Calculated properties

At the DFT (LDA) level, CrSb2 [Fdd2] (+1.5% biaxial strain in the (010) plane) shows a net magnetization of 0.00 Bohr magnetons per atom. Experimentally, unstrained CrSb2 (I4/mcm) has a saturation moment per atom of 0.4 μB (saturation moment). At the vdW-DF level, rhombohedral Li2TaVO6 [R3] shows a hole conductivity effective mass (directional harmonic mean) of 1.983 mₑ.